Ge2TeSe in Pmc21, ε_[100] = -1.2%, uniaxial by B3PW91 => computed min. direct gap 1.318 eV
GeSi2 in Imm2, +1.6% (001) biaxial strain, out-of-plane dimension fixed by GW (G₀W₀@PBE) => computed min. direct gap 1.547 eV
lithium chloride (LiCl) in I4/mmm by PBE0@PBE => computed min. direct gap 8.110 eV; vs experimental value: LiCl (rock-salt, Fm-3m): band gap 9.5 eV (approximate)
GaAl3N4 in P-4m2, biaxially strained by -3.6% in the (110) plane by GW (G₀W₀@PBE) => computed min. direct gap 4.583 eV; vs experimental value: Al0.75Ga0.25N (alloy, wurtzite, P63mc): band gap 5.25 eV (film, 300 K, deep-UV photoluminescence)
ScBN2 in R3m by PBE => computed min. direct gap 2.634 eV
cubic boron arsenide in F-43m by PW91 => computed min. direct gap 3.450 eV; vs experimental value: smallest direct gap 4.12 eV (zinc blende, 300 K, spectroscopic ellipsometry)
Ge3Br2I4 in P-3m1 by LDA => computed min. direct gap 1.071 eV
Sr3HfZr2O9 in P4/mmm by PBE => computed min. direct gap 3.696 eV
B1 sodium chloride, at 1 GPa by GW (G₀W₀@PBE) => computed min. direct gap 8.272 eV; vs experimental value: NaCl (rocksalt, Fm-3m) at ambient pressure: band gap 8.4 eV (80 K, direct, Γ15(3/2)-Γ1 interband threshold, optical absorption)
magnesium germanium nitride (MgGeN2) in P3m1, at 4 GPa by GW (G₀W₀@PBE) => computed min. direct gap 1.538 eV; vs experimental value: MgGeN2 (Pna21): band gap 4.28 eV (film, optical transmittance)
BaMg2P2 in P-3m1, +2.4% (10-10) biaxial strain, out-of-plane dimension fixed by AM05 => computed min. direct gap 1.648 eV
ZnGa6SiN8 in Pm, at 12 GPa by LDA => computed min. direct gap 2.025 eV
ScGe2SbSe5, freestanding sheet, in-plane εxx = εyy = +3% by GLLB-SC => computed min. direct gap 1.225 eV
SiMoN2F4 in Amm2 by PBE+D3(BJ) => computed min. direct gap 2.392 eV
InAl3As4 in Amm2, biaxially strained by -0.5% in the (010) plane by PBE0@PBE => computed min. direct gap 2.625 eV
Na5InSe2S2 in P21, ε_[001] = +0.5%, uniaxial by PBEsol => computed min. direct gap 1.684 eV
Cd2SeTe in R3m by PBEsol (remark: doubtful: the gap is so narrow that the bands may be crossed or inverted) => computed min. direct gap 0.061 eV
alpha-GaHO2 by PBEsol => computed min. direct gap 3.253 eV; vs experimental value: GaHO2 (α, orthorhombic, Pnma): optical gap 5.27 eV (direct allowed, sol-gel film on quartz annealed at 300 C, UV-VIS absorption)
LiGaO2 in P4/mmm by PBE+rVV10L => computed min. direct gap 0.899 eV; vs experimental value: LiGaO2 (Pna21): band gap 5.6 eV (powder, optical band gap)
alpha-PbO in P4/nmm by HSE06 => computed min. direct gap 3.273 eV; vs experimental value: smallest direct gap 2.84 eV (300 K, optical absorption)
GeBi4Te7 in P-3m1, +3% (0001) biaxial strain, out-of-plane dimension fixed by r2SCAN => computed min. direct gap 0.605 eV; vs experimental value: unstrained GeBi4Te7 (P-3m1): band gap 0.21 eV (electrical resistivity)
quartz (silica) in P3221, uniaxial ε_[0001] = +2.4%, ε⊥ = 0 by PBE+D4 => computed min. direct gap 6.009 eV; vs experimental value: unstrained SiO2 (P42/mnm): optical gap 8.75 eV (single crystal, 290 K, optical absorption threshold)
rock-salt KCl in Fm-3m by GW (G₀W₀@PBE) => computed min. direct gap 7.899 eV; vs experimental value: band gap 8.5 eV (rock-salt, approximate)
InGaSeTe in R3m, +1.5% (0001) biaxial strain, out-of-plane dimension fixed by B3LYP (remark: doubtful: the step to a band edge, which was taken from another method's bands, may not hold here) => computed min. direct gap 0.454 eV
half-Heusler HfPdSn in F-43m by PBEsol => computed min. direct gap 1.276 eV
Na2TaNbO6 in R3 by HSE06 => computed min. direct gap 4.088 eV
Ag2TaNbO6 in P4/mmm, same cell size and shape as K2TaNbO6 by RPBE => computed min. direct gap 1.798 eV
PbSnSeTe in P4/mmm by vdW-DF2 => computed min. direct gap 0.564 eV
CdZnO2 in I41/amd by r2SCAN => computed min. direct gap 1.729 eV
KNaSbNbO6 in F-43m, +3% (110) biaxial strain, out-of-plane dimension fixed by GW (G₀W₀@PBE) => computed min. direct gap 2.974 eV
SiCO4 in P2 by r²SCAN+rVV10 => computed min. direct gap 7.259 eV
Si2O3H2 in R-3, ε_[0001] = +2.4%, uniaxial by LDA => computed min. direct gap 6.332 eV